First-principles data

Within DFT (r2SCAN), B1 Cu1 F6 (C2/m) is found to have a formation enthalpy of -2.3 eV/atom.
Within r²SCAN+U+rVV10, Cu2 F22 Na3 V3 (P$\bar{1}$) is found to have a magnetization M of 0.0 Bohr magnetons per atom.
YFeWO6 (Pna21) was studied in r²SCAN+U, where its density equals 6.75 g/cm³ and its energy above the convex hull of competing phases equals -20 meV per atom.
Within G0W0@r²SCAN, N2 Sr1 Ti1 (P4/nmm) is found to have a lowest direct r2SCAN+G0W0 bandgap of 2.08 eV and a G₀W₀/r²SCAN gap difference E$_{g}$(direct) − E$_{g}$(fundamental) of 0.02 eV. In the lab, it shows a band gap of 1.63 eV (polycrystal, optical absorption edge).